* cubic NaUF₆ (Fm3̄m, no. 225): r²SCAN+rVV10 bulk modulus 27 GPa
* tetragonal La₄Sn₂O (I4/mmm, no. 139): r²SCAN+rVV10 bulk modulus 65 GPa
* orthorhombic BaIn (Cmcm, no. 63): r2SCAN bulk modulus 24 GPa
* HoCu2Ge2 (I4/mmm): r2SCAN bulk modulus 114 GPa
* Ca5Au3 (I4/mcm): r2SCAN bulk modulus 42 GPa
* orthorhombic Hf₂NbIn (Cmcm, no. 63): r²SCAN+rVV10 bulk modulus 126 GPa
* matlockite-type NdOCl: r²SCAN+rVV10 bulk modulus 89 GPa
* orthorhombic Cu₂SiTe₃ (Imm2, no. 44): r²SCAN+rVV10 bulk modulus 62 GPa
* tetragonal Ca₂Al₂SiO₇ (P4̄2₁m, no. 113): r2SCAN bulk modulus 113 GPa; vs expt.: Ca2Al2SiO7 (alloy, P-421m): bulk modulus = 106.1 GPa (synchrotron X-ray diffraction)
* trigonal Zr₃VFe₈ (P3m1, no. 156): r2SCAN bulk modulus 139 GPa
* tetragonal BaIrZn₃ (I4mm, no. 107): r2SCAN bulk modulus 49 GPa
* triclinic ordered LaSe₁.₇₅S₀.₂₅ (P1, no. 1): r²SCAN+rVV10 bulk modulus 70 GPa
* tetragonal YCd₂Sn (P4/mmm, no. 123): r2SCAN bulk modulus 65 GPa
* orthorhombic CeCo₂GeC (Cmcm, no. 63): r2SCAN bulk modulus 152 GPa
* tetragonal GdVO₄ (I4₁/amd, no. 141): r2SCAN bulk modulus 134 GPa; vs expt.: bulk modulus = 114.6 GPa (powder, ultrasonic measurements)
* monoclinic Ca₃GeSi₂O₉ (C2/c, no. 15): r2SCAN bulk modulus 84 GPa
* orthorhombic Ru₅Si₃ (Pbam, no. 55): r2SCAN bulk modulus 268 GPa
* monoclinic Li₂Sn₂S₃ (C2/m, no. 12): r²SCAN+rVV10 bulk modulus 32 GPa
* trigonal Co₂Al (P3̄m1, no. 164): r2SCAN bulk modulus 177 GPa
* CsPrSe2 (R-3m): r²SCAN+rVV10 bulk modulus 37 GPa
* monoclinic BeAlH₅ (P2₁, no. 4): r2SCAN bulk modulus 32 GPa
* monoclinic NaBi₃Se₅ (C2/m, no. 12): r²SCAN+rVV10 bulk modulus 38 GPa
* post-perovskite MgSiO₃: r2SCAN bulk modulus 225 GPa; vs expt.: bulk modulus = 248 GPa (post-perovskite, zero-pressure value from equation-of-state fit to high-pressure data, laser-heated diamond anvil cell)
* triclinic Ga₃Ir(NO₂)₄(NO₃)₁₆ (P1, no. 1): r2SCAN bulk modulus 11 GPa